Calculations on ZnAt₂ in P3̄m1 with PET-MAD-S 1.6+D3(BJ) (machine-learned potential) yield an average volume per atom of 33.3 Å³/atom.
Calculations on BeZn₃Se₂Te₂ in Pmm2 with r2SCAN-L yield an average volume per atom of 24.2 Å³/atom.
With HSE06 hybrid DFT, we obtain for Hf₃Si₄C₇ in R3m an average volume per atom of 12.7 Å³/atom.
Calculations on cesium tetrafluoroaluminate in P4/mmm with PET-MAD-S 1.6+D3(BJ) (machine-learned potential) yield an average volume per atom of 14.8 Å³/atom. Experiment gives CsAlF4 (P-62m) a volume of 16.12 Å³/atom (diffraction).
With r2SCAN+rVV10, we obtain for Ni₂CuIn in P4/mmm an average volume per atom of 12.8 Å³/atom.
Calculations on VW₂N₃ in R32 with PET-MAD-S 1.6 (machine-learned potential) yield an average volume per atom of 9.7 Å³/atom.
With DFT (PBEsol), we obtain for Ga₅N₂As₃ in I4̄m2 an average volume per atom of 17.4 Å³/atom.
With r2SCAN+rVV10, we obtain for TiVCo2Sb2 in P-4m2 an average volume per atom of 16.4 Å³/atom.
With SevenNet-0 (machine-learned potential), we obtain for Ba₂ZnPb in Fm3̄m an average volume per atom of 38.3 Å³/atom.
With PET-MAD-S 1.6 (machine-learned potential), we obtain for lithium polonide in Fm3̄m an average volume per atom of 25.2 Å³/atom.
With DFT-LDA, we obtain for CaCu₂O₃ in Cmmm an average volume per atom of 11.3 Å³/atom.
Calculations on LaAu₂Ag₂ in I4/mmm with HSE06 hybrid DFT yield an average volume per atom of 22.4 Å³/atom.
With r2SCAN+D3(BJ)+SOC, we obtain for Cd₂Zn₂SSe₃ in R3m an average volume per atom of 24.4 Å³/atom.
With DFT (PBEsol), we obtain for NaBZrO₄ in I4̄ an average volume per atom of 13.8 Å³/atom.
With MACE-MPA-0 (machine-learned potential), we obtain for GaAl₂N₃ in Imm2 an average volume per atom of 11.0 Å³/atom.
Calculations on Sc₂Se₂Te in Immm with DFT (PBEsol) yield an average volume per atom of 25.8 Å³/atom.
Calculations on 4H-copper with LDA+SOC yield an average volume per atom of 10.9 Å³/atom. In experiments on Cu (Fm-3m), the volume is 11.81 Å³/atom (diffraction).
Calculations on Ga₂SiS in I4̄2d (under uniaxial strain of +1% in the [100] direction) with HSE06 hybrid DFT yield an average volume per atom of 21.8 Å³/atom.
With PET-OMat-S (machine-learned potential), we obtain for Li₇O₂Cl₃ in I4/mmm (under 6 GPa pressure) an average volume per atom of 11.5 Å³/atom.
Calculations on Cu2AgAlS4 in I-42m with PET-OMAD-S (machine-learned potential) yield an average volume per atom of 18.7 Å³/atom.
With rev-vdW-DF2, we obtain for ZrWS₂Te₂ in P3m1 an average volume per atom of 23.9 Å³/atom.
With r2SCAN+SOC, we obtain for AgIn₅ in P4/mmm an average volume per atom of 24.3 Å³/atom.
Calculations on LaZnGe in P-6m2 with HSE06 hybrid DFT yield an average volume per atom of 23.3 Å³/atom.
With PET-OMat-S (machine-learned potential), we obtain for anatase-type ZrO2 in I41/amd an average volume per atom of 14.6 Å³/atom. As measured, ZrO2 (P21/c) has a volume of 11.74 Å³/atom (diffraction).